Simulation summary

(10-10)-oriented YNb3S6 surface (No. 193), outermost layer NbS2, subsurface YNbS2, from the bulk band edges | HSE06 | electron affinity 3.6 eV
AgCuZnSnTe4 (I-4), (001) surface, ending in half a plane of Te over AgCu and, on the other side, ending in half a plane of Te over ZnSn | r2SCAN+rVV10 | mean surface energy 0.59 J/m² | mean tensile surface stress averaged over directions 0.3 N/m
SnGeS3 (No. 14), interstitial H atom | r2SCAN+rVV10 with HSE06 band edges | transition level above valence band (+1/-1) 1.11 eV | transition level below conduction band (+1/-1) 1.05 eV
(1 0 0)-oriented copper(II) hexafluorozirconate surface (No. 2), outermost layer a half-occupied layer of Cu, subsurface F, from the bulk band edges | HSE06 | ionization potential 10.1 eV
Cd2ZnS3 (No. 44), F incorporated on the S sublattice, 2b (0, 0.5, 0.72) | HSE06 | transition level above valence band (+1/0) 2.34 eV | transition level below conduction band (+1/0) 0.03 eV
(1 0 0)-oriented Ta3GeN surface (No. 63), outermost layer Ta3GeN, subsurface Ta3GeN | r2SCAN | outer atoms move out from slab middle (N) -0.18 Å | outer atoms move out from slab middle (Ge) 0.32 Å
(1 1 0)-oriented Ti3Co5B2 surface (No. 127), outermost layer a half-occupied layer of Ti, subsurface TiCo2 | r2SCAN | surface energy 2.9 J/m2
Na3YBr6 (P21/c), (10-1) surface, ending in Br over Br, from the bulk band edges | HSE06 | electron affinity 2.5 eV
(1 0 0)-oriented cubic cesium antimonide surface, outermost layer a half-occupied layer of Cs, subsurface CsSb | r2SCAN+rVV10 (remark: The ionisation energy lies outside the usual range, so it may be wrong) | work function 1.6 eV [expt.: Cs3Sb (Fm-3m): work function = 1.5 eV (film, doped, photoelectron energy spectra in PEEM)]
monoclinic hafnium oxide (No. 14), Ta incorporated on the Hf sublattice complexed with N incorporated on the O sublattice | HSE06 (remark: N_O–Ta_Hf(+6) has rearranged away from the named sites; N_O–Ta_Hf(+6) may not be converged) | net spin moment (charge +6) 0 μB
(1 1 1)-oriented Sc2CrF8 surface (No. 12), outermost layer F, subsurface F and F, from the bulk band edges | r2SCAN+U | electron affinity 3.2 eV
yttrium nickelate (No. 62), neutral Y vacancy, Y-rich limit | r2SCAN+U | formation energy 13.2 eV
cuprite cuprous oxide, As hopping between interstitial positions, -1 charge state | HSE06 (remark: The lowest form's or the saddle's largest moves, in the smaller cell and then in HSE06, add up to over 0.8 Å, so HSE06's value is less sure; this method missed its lab check) | migration barrier (in all three dimensions) 0.84 eV
(11-20)-oriented Sr3GaRhO6 surface (No. 167), outermost layer 2 Sr, subsurface 2 O | r2SCAN | surface energy 1.1 J/m2
(10-14)-oriented As2Te2S surface (No. 166), outermost layer As, subsurface Te, from the bulk band edges | HSE06 | electron affinity 4.2 eV
corundum (alumina), Si incorporated on the Al sublattice complexed with La incorporated on the Al sublattice | HSE06 | binding energy (positive if they attract) (La_Al(+2) + Si_Al(+1) → La_Al–Si_Al(+3)) -0.37 eV | binding energy (positive if they attract) (La_Al(+1) + Si_Al(+1) → La_Al–Si_Al(+2)) -0.08 eV | binding energy (positive if they attract) (La_Al(0) + Si_Al(+1) → La_Al–Si_Al(+1)) 0.23 eV | binding energy (positive if they attract) (La_Al(0) + Si_Al(-1) → La_Al–Si_Al(-1)) 0.50 eV
BaWTeO5F2 (No. 14), S incorporated on the F sublattice, 4e (0.0, 0.67, 0.97) | HSE06 (remark: further charges may be stable) | transition level above valence band (+3/+1) 1.44 eV | transition level below conduction band (+3/+1) 3.09 eV | transition level above valence band (+1/-1) 2.29 eV | transition level below conduction band (+1/-1) 2.25 eV
alpha-Bi2O2(SeO3) (Aem2), Sn on Bi's site, site 4c at 0.38 0.25 0.47 | HSE06 | transition level above valence band (+1/-1) 2.31 eV | transition level below conduction band (+1/-1) 1.75 eV
(1 1 0)-oriented olivine-type NaHoGeO4 surface, outermost layer 2 O, subsurface GeO2 | r2SCAN | surface energy 1.5 J/m2
bixbyite indium oxide, Cu hopping between interstitial positions, +1 charge state | CCSD(T) embedded in RPA+ (remark: this method missed its lab check) | migration barrier (in all three dimensions) 0.30 eV
LaY4In5 (P4/mmm) | r2SCAN | formation energy -0.6 eV/atom
(11-20)-oriented NdMgPt surface (No. 189), outermost layer Mg, subsurface 2 Nd | r2SCAN | work function 2.9 eV
(1 0 1)-oriented ScZr6In surface (No. 123), outermost layer a half-occupied layer of ZrIn, subsurface 2 Zr | r2SCAN | tensile surface stress averaged over directions 1.3 N/m
zinc-blende GaSb (F-43m), Zn on Ga's site next to interstitial H | HSE06 | binding energy (positive if they attract) (Fermi level at the valence band's top) 0.54 eV | binding energy (positive if they attract) (Fermi level at mid-gap) 0.54 eV | binding energy (positive if they attract) (between neutral defects) 1.29 eV
Sc3Ga5O12 (Ia-3d), Si on Ga's site, site 24d at 0.38 0 0.25, in the growth that favours it most | r2SCAN with HSE06 band edges (remark: further charges may be stable) | formation energy with Fermi level at valence band top (charge +1) -4.05 eV | formation energy with Fermi level at valence band top (charge 0) 0.92 eV
(10-11)-oriented sodium metathioborate surface (No. 167), outermost layer S, subsurface BS, from the bulk band edges | r2SCAN | ionization potential 6.1 eV
ZnSn2O5 (No. 63), interstitial Zn | HSE06 (remark: further charges may be stable) | transition level above valence band (+2/+1) 2.65 eV | transition level below conduction band (+2/+1) 0.09 eV | transition level above valence band (+1/0) 2.72 eV | transition level below conduction band (+1/0) 0.02 eV
CaGa2S4 (Fddd), Li on Ca's site, site 8b at 0.12 0.12 0.62, in the growth that favours it most | r2SCAN with HSE06 band edges (remark: further charges may be stable) | formation energy with Fermi level in mid gap 0.28 eV
h-boron nitride (No. 194), Mg incorporated on the B sublattice complexed with C incorporated on the B sublattice | HSE06 (remark: C_B–Mg_B(-2) has rearranged away from the named sites) | binding energy (positive if they attract) (C_B(-1) + Mg_B(-1) → C_B–Mg_B(-2)) 0.98 eV
(0 0 1)-oriented SrSi2B2O8 surface (No. 62), outermost layer 2 Si, subsurface 3 O, from the bulk band edges | HSE06 | ionization potential 8.7 eV
K2AgSb3O9 (No. 201), Cr incorporated on the Sb sublattice, under the most favorable growth conditions for the defect | r2SCAN with HSE06 band edges | formation energy with Fermi level in mid gap 2.44 eV
InGaZnO4 (P2/m), Sn on In's site next to a vacancy of Ga, an ordered alloy | r2SCAN (remark: Sn_In–v_Ga(+3) can rearrange into a lower defect; the host may rearrange around Sn_In–v_Ga(+3); Sn_In–v_Ga(+2) can rearrange into a lower defect; the host may rearrange around Sn_In–v_Ga(+2)) | transition level above valence band (+3/+2) -0.32 eV